DFT results

CaNb2O6 (P-3)
functional: r²SCAN+U
remark: without LO-TO splitting
highest zone-center phonon: 776 cm⁻¹
measured: CaNb2O6 (Pbcn): highest zone-centre phonon = 904 cm⁻¹ (powder, FT-Raman at room temperature)